Simulation summary

When the neutral Mn vacancy in AgAu₉Mn₂ [P4/mmm, no. 123] (24-atom simulation cell, with respect to the elemental phases) is calculated with SOGGA (remark: not the ground state; doubtful: it includes the strain energy of another functional's geometry), the defect formation enthalpy ΔHf is 0.74 eV. When a neutral In-on-Sn antisite defect (4-fold site) in Sn₃InRh₄La₂ [P-4m2, no. 115] (30-atom simulation cell, with respect to the elemental phases) is calculated with SG4 (remark: doubtful: it includes the strain energy of another functional's geometry), the defect formation enthalpy ΔHf is 0.63 eV. We ran TM on the (100) surface of Y3Sc2InN6 [C2/m] (15.0 Å film) and found that its ionization energy is 3.19 eV. We ran r²SCAN on OsNiBa₂O₆ [Fm-3m, no. 225] and found that its a-axis length is 8.035 Å. Measurements on it find a = 8.03 Å (4 K, neutron powder diffraction). When a sheet of InBi2Te4 [R-3m] (2 layers) is calculated with HSE06+D3(BJ), the mean density of states in a window of roughly ±0.2 eV centred on EF is 0.404 states/eV per atom. When the (11-20) surface of Co2NiAl3 [P3m1] (6.7 Å film) is calculated with HISS, the net magnetic moment μ is 0.63 μB per atom. We ran PBEsol on Zn₂CdSTeSe [Cm, no. 8] and found that its calculated energy band gap is 0.83 eV. When a (11-20) film of IrRhNi2Al4 (about 8 Å thick ({110} on the underlying cubic axes)) is calculated with PBEsol, the a-axis length is 7.190 Å, the b-axis length is 7.191 Å, the mean nearest-neighbor separation is 2.484 Å and the out-of-plane distance between the outermost atoms is 6.435 Å. We ran r²SCAN on Mg-site In (next to 1 Ir and 8 Mg) in IrMg₆ [Cmcm, no. 63] (1 of 36 replaced) and found that its a-axis length is 8.384 Å, its b-axis length is 7.359 Å, its unit cell dimension c is 9.166 Å, its average bond length at the dopant site (9 nearest neighbors) is 3.015 Å and its per-atom volume change ΔV/V0 is -0.013 %. When a neutral Ni vacancy (5-fold site) in La2Ni3Zn5 [P-4m2] (30-atom cell) is calculated with LDA, the mean density of states in a window of roughly ±0.4 eV centred on EF is 0.673 states/eV per atom. When Nb₃S₄ [P6₃/m, no. 176] is calculated with vdW-DF2, the mean density of states in a window of roughly ±0.4 eV centred on EF is 0.455 states/eV per atom. When a neutral Sr vacancy in Sr2HfPtO6 [C2/m] (30-atom cell) is calculated with DD-RSH-CAM (remark: doubtful), the M_tot per cell is 2 μ_B.